DFT results

BEEF-vdW predicts that Au substituting for Cd in Cs4CdZnPb2 (C2/m) (1 in 4) (remark: doubtful: the moment doesn't fit the electron count, so bands are partly filled on this k-mesh) has a computed max. energy gap near E_F of 0.252 eV and a computed occupied-unoccupied gap of 0.000 eV.
DSH gives BaSr2MgSi2O8 (P-3m1) a computed max. energy gap near E_F of 8.506 eV and a computed occupied-unoccupied gap of 8.506 eV.
HISS predicts that H2PbAlO2F3 (#2) has a computed max. energy gap near E_F of 6.478 eV and a computed occupied-unoccupied gap of 6.478 eV.
GW (G0W0@HSE06) gives layered LiNbO2 a computed max. energy gap near E_F of 2.763 eV and a computed occupied-unoccupied gap of 2.763 eV.
DD-r2SCANH predicts that carbon replacing nitrogen (C_N) (next to 2 Mg and 2 Ta) in MgTa2N4 (#63) (1 in 24) has a computed max. energy gap near E_F of 1.048 eV, a computed occupied-unoccupied gap of 1.048 eV, a cell spin magnetic moment of 1 μB and a max. atomic spin moment m_s of 0.333 μB.
N12 predicts that platinum replacing gallium (Pt_Ga) in Ga2Te5 (#87) (1 in 8) has a computed max. energy gap near E_F of 0.384 eV and a computed occupied-unoccupied gap of 0.000 eV. Experimentally, Ga2Te5 (I4/m) has a smallest direct gap of 1.36 eV (film, optical absorption corrected for scattering).
HSE06 gives chromium replacing magnesium (Cr_Mg) in NiAs-type MgTe (#194) (1 in 24) (remark: doubtful) a computed max. energy gap near E_F of 1.232 eV. Experimentally, undoped MgTe (phase not stated) has a band gap of 3.49 eV.
GW (G0W0@r2SCAN) predicts that ruthenium replacing tantalum (Ru_Ta) in trirutile-type MgTa2O6 (1 in 8) has a computed max. energy gap near E_F of 2.489 eV and a computed occupied-unoccupied gap of 2.489 eV. In the lab, MgTa2O6 (P42/mnm) shows an optical gap of 4.28 eV (at an unstated temperature, from the absorption edge in transmission, on a single crystal).
r2SCAN predicts that a neutral Y-on-Sc antisite (site 2 of 4) in YSc4AlN6 (Cm) (24-atom cell) has a computed max. energy gap near E_F of 0.614 eV and a computed occupied-unoccupied gap of 0.614 eV.
optB88-vdW gives Pb4S3Se (#10) a computed max. energy gap near E_F of 0.440 eV and a computed occupied-unoccupied gap of 0.440 eV.
r2SCAN predicts that Na2MoF6 (#162) has a computed max. energy gap near E_F of 4.082 eV and a computed occupied-unoccupied gap of 0.573 eV.
PBEsol gives a neutral F vacancy in RbClF (I4/mmm) (30-atom cell) (remark: doubtful) a computed max. energy gap near E_F of 1.362 eV.
DD-r2SCANH predicts that chalcopyrite ZnGeAs2 (I-42d) has a computed max. energy gap near E_F of 0.902 eV and a computed occupied-unoccupied gap of 0.902 eV. In the lab, ZnGeAs2 (I-42d) shows a band gap of 1.15 eV (chalcopyrite, at Γ).
HSE06 predicts that chlorine replacing bromine (Cl_Br) (site 2 of 2) in Cs5HBr4 (#69) (1 in 12) (remark: doubtful: the cells may differ in a second way, such as a distortion that only some of them made, so their differences needn't come from the stated change) has a computed max. energy gap near E_F of 3.599 eV and a computed occupied-unoccupied gap of 3.599 eV.
DSH predicts that W substituting for Zn in wurtzite-stannite Cu2ZnGeS4 (Pmn21) (1 in 4) has a computed max. energy gap near E_F of 1.137 eV and a computed occupied-unoccupied gap of 1.137 eV. When undoped Cu2ZnGeS4 (wurtz-stannite, Pmn21) is measured, the band gap is 2.25 eV (direct).
r2SCAN predicts that bismuth replacing tin (Bi_Sn) in PbSn2Se2Te (#4) (1 in 8) has a computed max. energy gap near E_F of 0.412 eV and a computed occupied-unoccupied gap of 0.000 eV.
r2SCAN predicts that bismuth replacing titanium (Bi_Ti) in Ag3TiF7 (#160) (1 in 4) has a computed max. energy gap near E_F of 2.146 eV and a computed occupied-unoccupied gap of 0.000 eV.
HSE06 gives Cs2SnF6 (#225) a computed max. energy gap near E_F of 8.119 eV, a computed occupied-unoccupied gap of 8.119 eV, a modulus of rigidity (Hill average) of 5.09 GPa, an E_VRH of 13.46 GPa, a C11 of 19.93 GPa and a C12 of 8.97 GPa.
HSE06 predicts that calcium replacing yttrium (Ca_Y) in YWN3 (#11) (1 in 8) (remark: doubtful: the k-mesh, or the interpolation on it, may be too coarse) has a computed max. energy gap near E_F of 2.480 eV.
r2SCAN predicts that bismuth replacing lead (Bi_Pb) (next to 1 Se and 5 Te) in Pb4SeTe3 (#2) (1 in 16) has a computed max. energy gap near E_F of 0.814 eV and a computed occupied-unoccupied gap of 0.000 eV.
HSE06 gives Cs6OTe2 (#225) a computed max. energy gap near E_F of 2.340 eV and a computed occupied-unoccupied gap of 2.340 eV.
HSE06+D3(BJ) gives Li substituting for Sn (3-fold site) in Sn3O4 (P21/c) (8.33% Li) a computed max. energy gap near E_F of 1.915 eV and a computed occupied-unoccupied gap of 0.000 eV. Experimentally, Sn3O4 (P21/c) has a band gap of 2.46 eV (powder, nanostructure, UV-vis diffuse reflectance).
r2SCANh gives a neutral vacant sulfur site (Vac_S) in Tl6SBr4 (#128) (44-atom cell) (remark: doubtful) a computed max. energy gap near E_F of 1.317 eV.
PBE0+SOC predicts that Ca4LaB3O10 (#8) has a computed max. energy gap near E_F of 6.753 eV and a computed occupied-unoccupied gap of 6.753 eV.
HSE06 gives germanium replacing phosphorus (Ge_P) (site 2 of 2) in MgCu2P2O8 (#1) (1 in 8) a computed max. energy gap near E_F of 1.819 eV, a computed occupied-unoccupied gap of 1.819 eV, a cell spin magnetic moment of 1 μB and a max. atomic spin moment m_s of 0.802 μB.
r2SCAN+D3(BJ) predicts that LiYB4H16 (#111) has a computed max. energy gap near E_F of 6.048 eV and a computed occupied-unoccupied gap of 6.048 eV.
HSE06 predicts that cobalt replacing indium (Co_In) in InSiTe3 (#162) (1 in 6) has a computed max. energy gap near E_F of 0.996 eV and a computed occupied-unoccupied gap of 0.996 eV.
PBEsol gives lanthanum replacing zirconium (La_Zr) (8-fold site) in Zr3GeO8 (#121) (1 in 12) a computed max. energy gap near E_F of 4.051 eV and a computed occupied-unoccupied gap of 0.000 eV.
r2SCAN+D3(BJ) predicts that zirconium replacing vanadium (Zr_V) (site 1 of 2) in SrNb2V2O11 (#8) (1 in 4) has a computed max. energy gap near E_F of 2.527 eV and a computed occupied-unoccupied gap of 0.370 eV. Experimentally, undoped SrNb2V2O11 (Cm) has a band gap of 2.01 eV (powder, UV-vis diffuse reflectance).
HSE06 gives sulfur replacing oxygen (S_O) (2-fold site) in clinopyroxene NaInGe2O6 (1 in 24) a computed max. energy gap near E_F of 3.632 eV and a computed occupied-unoccupied gap of 3.632 eV.
HISS predicts that a neutral Te vacancy (site 8 of 10) in Nb3Te5 (P1) (32-atom cell) (remark: doubtful) has a computed max. energy gap near E_F of 0.284 eV and a computed occupied-unoccupied gap of 0.284 eV.
HISS gives antimony replacing phosphorus (Sb_P) in FrNa2P (#59) (1 in 8) a computed max. energy gap near E_F of 0.867 eV and a computed occupied-unoccupied gap of 0.867 eV.